Computed values

crystal  symmetry  system  experimental value  method  remark  result
W2Te3S  -  nanosheet, ε_biax = +3% in plane  -  HSE06 hybrid DFT  doubtful  ionization potential (IP) 5.48 eV
Ba2OTe  R-3m, #166  biaxially strained by -0.75% in the (11-20) plane  unstrained Ba2OTe (P4/nmm): volume = 31.49 Å³/atom (200 K, diffraction)  SevenNet-0 (machine-learned potential)  -  volume 31.7 Å^3/atom